Calculated properties

With non-SCC DFTB (tight binding), we obtain for α-quartz SiO2 (P3221) (-2% biaxial strain in the (0001) plane) a volume of 11.8 Å³/atom. In experiments on unstrained SiO2 (P3221), the volume is 12.56 Å³/atom (298 K, diffraction).
With r²SCAN, we obtain for In2GaP3 (Imm2) (-1.6% uniaxial strain along [001]) a lattice constant a of 4.079 Å, a lattice constant b of 12.26 Å, a lattice constant c of 5.678 Å, a density of 4.588 g/cm³, a mean distance to the nearest neighbour of 2.425 Å and a shortest distance from Ga to its first shell of neighbours of 2.357 Å.
Calculations on GaAsS2Se2 (Pm) (on the lattice of GaVS2Se2) with LDA yield a density of states within about 0.2 eV of the Fermi level of 0.492 states/eV per atom.
With GGA-PBEsol, we obtain for AlAsO4 (P3121) (remark: doubtful) a hole mass (harmonic mean over directions) of 4.029 m_e.
With LDA, we obtain for WMoTe4 (P-6m2) (at 3 GPa) an electron effective mass of 0.39 m_e.
With GLLB-SC, we obtain for Si2N2O (Cmc21) (+1% uniaxial strain along [010]) a computed smallest direct gap of 7.854 eV.
With SCAN, we obtain for Ta2WMoP4 (Pmm2) (+0.5% uniaxial strain along [100]) a computed band gap of 0.00 eV.
Calculations on In3BN4 (P3m1) with WC yield a volume of 13.2 Å³/atom.
Calculations on Mg3Zn3S5Te (P3m1) with GGA-PBE yield an electron effective mass of 0.19 m_e.
Calculations on Co3NiGeSi3 (R3) (+2.25% shear strain between [11-20] and [1-100]) with GFN1-xTB (tight binding) yield an energy relative to the unstrained cell of 1.255 meV/atom and a shear stress of 1.486 GPa.
With GGA-PBE, we obtain for Co4TaZrSi4 (C2/m) (remark: doubtful: it includes the strain energy of another functional's geometry) a formation energy of -0.63 eV/atom.
With PET-OMat-S (machine-learned potential), we obtain for Ni3Ag3Sn2 (Pm) a bulk modulus of 109 GPa.
With revTPSS, we obtain for rock-salt HoAs (+3% biaxial strain in the (110) plane) (remark: not the ground state) a mean Fermi velocity of 1.302 10⁵ m/s and a largest spin moment on one atom of 3.731 μB.
With PET-OMat-S (machine-learned potential), we obtain for Au3Ag3Sb2 (P-6m2) (remark: without LO-TO splitting) a highest zone-center phonon of 133 cm-1.
Calculations on BaS (P6_3/mmc) (+2.4% uniaxial strain along [1-100]) with PBE+D3 yield a volume of 33.3 Å³/atom. As measured, unstrained BaS (Fm-3m) has a volume of 32.58 Å³/atom (diffraction).
With PET-MAD-S 1.6+D3(BJ) (machine-learned potential), we obtain for In2GaAlSb4 (Pmm2) a lowest optical phonon at the zone centre (negative if imaginary) of 43.44 cm⁻¹.